Calculated properties

Formula, Space group, Functional, Remark, Result, experiment
Cs2 Hg1 Si1 Te4, "I4̄2m, #121", G0W0@r2SCAN, -, "G0W0-corrected r2SCAN minimum direct band gap 2.43 eV; energy difference between the lowest direct and fundamental quasiparticle gaps (G₀W₀, r²SCAN starting point) 0.25 eV", -
Al6 Co5, "P3̄m1, #164", DFT (r2SCAN), -, E_form -0.45 eV per atom, -
Co2 Ge1 Sc6, "Immm, #71", derived from r2SCAN and from the RPA on formation and cohesion (on r2SCAN's orbitals), -, formation energy difference (RPA − DFT) -0.03 eV per atom, -
B1 Dy5 S4, "I4/m, #87", the RPA on formation and cohesion (on r2SCAN's orbitals), -, formation energy in the random phase approximation -1.97 eV per atom, -
B1 Si2 Ti6, "P6̄2m, #189", DFT (r2SCAN), -, cell volume per atom 14.6 Å3/atom, volume 14.86 Å³/atom (diffraction)
HgZn2Te3, Cc, hybrid DFT (HSE06), -, computed lowest direct bandgap 1.44 eV, -
Ga2 Ge1 Se1, "I4̄2d, #122", DFT (r2SCAN), -, density 5.09 g/cm^3; decomposition energy ΔE_d (compound minus competing phases) -6 meV/atom; cohesive energy 3.37 eV per atom, -
zinc-blende beryllium telluride, -, DFT (r2SCAN), -, shear modulus 43 GPa; E 103 GPa, -
Ba2 O8 P2 Zn1, "C2/m, #12", DFT (r2SCAN), -, shear modulus 23 GPa; E 62 GPa, -
Al2 B2 Fe3(010), "Cmmm, #65", DFT (r2SCAN), -, surface energy γ 1.87 J/m^2, -
zircon gadolinium orthovanadate, -, r2SCAN+U, -, shear modulus 49 GPa; E 130 GPa, -
Ge5 S1 Se4, "R3m, #160", r2SCAN+rVV10, -, bulk modulus 40 GPa, -
dimagnesium nickel tetrahydride, "C2/c, #15", hybrid DFT (HSE06), -, computed band gap E_g 2.50 eV, "band gap 1.68 eV (low-temperature monoclinic, powder, resistivity and reflection)"
Sr4HfO6, R-3c, the RPA on formation and cohesion (on r2SCAN's orbitals), -, E_coh (RPA) 5.72 eV per atom; formation energy in the random phase approximation -3.25 eV per atom, -
Al3 N1 Zr5, "P6₃/mcm, #193", DFT-LDA, -, bulk modulus 127 GPa, -
silicon monotelluride, "Cmcm, #63", r2SCAN+rVV10, -, cell volume per atom 31.0 Å3/atom, -
Al1 As1 Ga2 Se3, "Cm, #8", the RPA on formation and cohesion (on r2SCAN's orbitals), -, formation energy in the random phase approximation -0.74 eV per atom; E_coh (RPA) 3.40 eV per atom, -
Ag1 In1 S4 Sn1, "Imma, #74", DFT (r2SCAN), -, magnetization M 0.00 μB/atom, -
As1 In2 P1, "P4̄m2, #115", r2SCAN+rVV10, -, density 5.20 g/cm^3; decomposition energy ΔE_d (compound minus competing phases) 5 meV/atom; cohesive energy 3.33 eV per atom, -
RuSi4P4, P1, DFT (r2SCAN), -, shear modulus 96 GPa; E 231 GPa, -
aluminium monoxycarbide, "R3̄m, #166", diffusion Monte Carlo on cohesion (with LDA's fixed nodes), -, cohesive energy E_coh from diffusion quantum Monte Carlo 5.83 eV per atom, -
Fe2 Li1 Na1 O12 Sn4, "C2, #5", r2SCAN+U, -, E_form -1.78 eV per atom, -
chalcopyrite silver aluminium diselenide, -, HSE06+D3, -, E_form -0.70 eV per atom, -
Ag4 Hg3 Se9 Sn2, "P1, #1", G0W0 with the Wannier-Mott model (from r2SCAN), with the binding by the Wannier-Mott model, computed optical gap E_opt from G_0W_0 plus the Bethe-Salpeter equation 1.00 eV; lowest direct exciton energy (G0W0+BSE) 1.00 eV, -